{"compound": "GeSi5C6", "space_group": "P31m", "system": "-0.5% biaxial strain in the (10-10) plane", "method": "GGA-PBE", "lattice constant c [Å]": 5.103, "density [g/cm³]": 3.676, "mean distance to the nearest neighbour [Å]": 1.898, "shortest distance from Si to its first shell of neighbours [Å]": 1.878, "longest distance from Si to its first shell of neighbours [Å]": 1.908, "strain normal to the (10-10) plane [%]": 0.166}
{"compound": "lanthanum silver oxysulfide", "space_group": "#156", "system": "+1.2% [1-100] uniaxial strain", "method": "GGA-PBE", "volume [Å³ per atom]": 23, "observed": "unstrained LaAgOS (P4/nmm): volume 18.53 Å³/atom (diffraction)"}
{"compound": "Al1 Mo2", "space_group": "#139", "system": "in the unit cell of Cr2Al", "method": "LAK", "density of states within about 0.2 eV of the Fermi level [states/eV per atom]": 0.914, "mean Fermi velocity [10⁵ m/s]": 3.288}
{"compound": "BaAlSiH", "space_group": "P3m1", "system": "-0.8% biaxial strain in the (0001) plane", "method": "HSE", "computed smallest direct gap [eV]": 1.817}
{"compound": "InGa2Sb3", "space_group": "Imm2", "method": "PBE+D3(BJ)", "volume [Å³ per atom]": 31}
{"compound": "Ti2V4TaNbSi8", "space_group": "Amm2", "system": "-1.6% uniaxial strain along [100]", "method": "LDA", "density of states within about 0.4 eV of the Fermi level [states/eV per atom]": 0.629}
{"compound": "Al1 B2 P3", "space_group": "#156", "method": "GGA-PBE", "formation energy [eV per atom]": -0.2}
{"compound": "ordered Sn0.25Ge0.25Si0.5O2", "space_group": "#1", "system": "+0.75% [001] uniaxial strain", "method": "GGA-PBE", "electron effective mass [electron masses]": 0.73}
{"compound": "marcasite-type ruthenium diphosphide", "system": "+1% [100] uniaxial strain", "method": "LDA", "volume [Å³ per atom]": 14, "observed": "unstrained RuP2 (Pnnm): volume 14.42 Å³/atom (diffraction)"}
{"compound": "hcp Al", "space_group": "P63/mmc", "system": "+4.5% shear strain between [1-100] and [11-20]", "method": "LDA", "shear stress [GPa]": 1.714}
{"compound": "ordered In0.75Ga0.25P0.75As0.25", "space_group": "#25", "method": "GGA-PBE", "computed band gap [eV]": 0.5}
{"compound": "As5 In6 Sb1", "space_group": "#156", "method": "GFN1-xTB (tight binding)", "volume [Å³ per atom]": 29}